Simulation summary

Task: estimate the r2SCAN+rVV10 result for monoclinic YSc2In2N5 (Cm, No. 8) (+1% isotropic strain within the (001) plane).
Answer: hole eff. mass (directional harmonic avg.) 0.727 m₀

Task: estimate the MACE-MPA-0 (machine-learned potential) result for wurtzite GaP (P63mc).
Answer: cell volume per atom 21.0 Å³/atom
In experiments on GaP (F-43m), the volume is 20.24 Å³/atom (diffraction).

Q: What does r2SCAN meta-GGA give for orthorhombic Ga2AlN3 (Imm2, No. 44) (-1% uniaxial strain parallel to [010])?
A: The lowest q = 0 optical phonon frequency ν_opt (minus sign if imaginary) is 178.8 cm-1, the relative permittivity εr (electronic contribution, averaged over directions) is 4.990 and the polarization-averaged long-wavelength refractive index is 2.234.

Task: estimate the DFT (PBEsol) result for beta-NaS (+0.5% isotropic strain within the (0001) plane).
Answer: lowest q = 0 optical phonon frequency ν_opt (minus sign if imaginary) 65.19 cm-1

Task: estimate the PBE+D3(BJ) result for monoclinic Ir2Cl3Br3 (Pm, No. 6).
Answer: heat of formation -0.45 eV per atom

Q: What does r2SCAN meta-GGA give for SrNb3C6 (R3m) (on the lattice of SrNb3O6)?
A: The density of states within about 0.2 eV of the Fermi energy is 0.237 states/eV per atom.

Task: estimate the DFT-LDA result for orthorhombic PtNiSi2 (Pmc21, No. 26).
Answer: density of states within about 0.2 eV of the Fermi energy 0.238 states/eV per atom

Q: What does r2SCAN meta-GGA give for cubic CoGaAl (F-43m, No. 216)?
A: The bulk modulus is 131 GPa.

Task: estimate the PET-MAD-S 1.6 (machine-learned potential) result for hexagonal TaSiC2 (P63mc, No. 186).
Answer: bulk modulus 206 GPa

Q: What does DFT (PBEsol) give for cubic perovskite BaZrO3 (-0.8% uniaxial strain parallel to [110])?
A: The cell volume per atom is 14.7 Å³/atom.
In experiments on unstrained BaZrO3 (Pm-3m), the volume is 14.73 Å³/atom (diffraction).

Task: estimate the PET-MAD-S 1.6 (machine-learned potential) result for TiN (constrained to the HfN lattice).
Answer: isotropic aggregate VP 7.360 km s⁻¹, polycrystalline shear wave velocity 4.632 km s⁻¹ and elastic Debye temperature θD 670.1 K
Experimentally, unstrained TiN (rock-salt (B1), Fm-3m) has a Debye temperature of 636 K.

Q: What does AM05 give for tetragonal LiLaTa2O7 (I-4m2, No. 119)?
A: The hole eff. mass (directional harmonic avg.) is 1.484 m₀.

Q: What does DFT-LDA give for cubic W (Fm-3m, No. 225)?
A: The D(EF) is 1.299 states/eV per atom.

Q: What does MS2 give for orthorhombic Pb2BiNbO6 (Pmm2, No. 25)?
A: The calculated minimum direct band gap is 1.732 eV.

Task: estimate the MACE-MPA-0 (machine-learned potential) result for ScAl2N3 (P63mc) (+1.12% shear strain between [1-100] and [11-20]).
Answer: ΔE vs. the undeformed cell 0.431 meV atom⁻¹ and shear component of the stress tensor 1.033 GPa

Task: estimate the DFT-LDA result for a 2D sheet of Ge2S2TeSe (+1.6% in-plane biaxial strain).
Answer: nearest-neighbor distance averaged over all atoms 2.463 angstrom, separation of the outermost nuclei along the surface normal 3.245 angstrom, minimum distance from Ge to its nearest neighbors 2.362 angstrom and d_max from Ge to its first coordination shell 2.723 angstrom